- AlB2-type vanadium diboride (P6/mmm): PBEsol density of states within about 0.4 eV of the Fermi level 0.388 states/eV per atom
- tetragonal Pd₅Au (P4/mmm): HSE03 calculated band gap 0.00 eV
- monoclinic Y₂FeMoCSi₂ (Cm): LDA density of states within about 0.2 eV of the Fermi level 0.656 states/eV per atom
- monoclinic Pb₆CdSnSe₈ (P2/m), -1.5% axial strain in the [100] direction: HSE06 calculated band gap 0.39 eV
- In2AlGaP2As2 (P1): PBEsol calculated band gap 0.53 eV
- In3P2As (P-4m2), P-4m2 order with 44% unlike pairs: SCAN+rVV10 (remark: doubtful: it includes the strain energy of another functional's geometry) formation energy -0.30 eV/atom
- monoclinic RuWMoO₈ (Cm), (100) plane strained biaxially by +1.5%, remaining dimensions unchanged: PBEsol density of states within about 0.4 eV of the Fermi level 0.245 states/eV per atom, mean in-plane stress, positive in tension 7.443 GPa
- C10H6Te2 (P-1), -3.6% biaxial strain in the (001) plane: PET-OMAD-S+D3(BJ) (machine-learned potential) volume 10.9 Å³/atom [measured: unstrained C10H6Te2 (P-1): volume = 13.11 Å³/atom (298 K, diffraction)]
- AuPTe (Cm), +2.4% uniaxial strain along [010]: WC (remark: doubtful: the k-mesh, or the interpolation on it, may be too coarse) density of states within about 0.2 eV of the Fermi level 0.304 states/eV per atom
- rhombohedral TlCrF₆ (R3̄), under biaxial strain of -0.75% in the (0001) plane: HSE06 magnetic moment 0.38 μB/atom
- Zr2HgAl (Cmmm): r2SCAN calculated band gap 0.00 eV
- Hf3SnSe7Te (P3m1): TM (remark: doubtful: it includes the strain energy of another functional's geometry) formation energy -1.09 eV/atom